First-principles data

[DFT (r2SCAN)] BeZnSnGeP₄ in No. 82: shear elastic modulus = 55 GPa, Young modulus = 135 GPa
[DFT (r2SCAN)] HoOCl in No. 129 (remark: 4f moments left out): net spin moment = 0.00 Bohr magnetons per atom
[B3LYP] ordered inverse spinel Zn₂TiO₄ (remark: without LO-TO splitting): highest-frequency Γ mode without LO–TO splitting = 710 cm^-1 [experimental value: Zn2TiO4 (alloy, Fd-3m): highest zone-centre phonon 721 cm⁻¹ (295 K, polarized Raman)]
[DFT (r2SCAN)] ordered CuIn₁.₅Al₀.₅ in No. 123: formation energy per atom = -0.01 eV/atom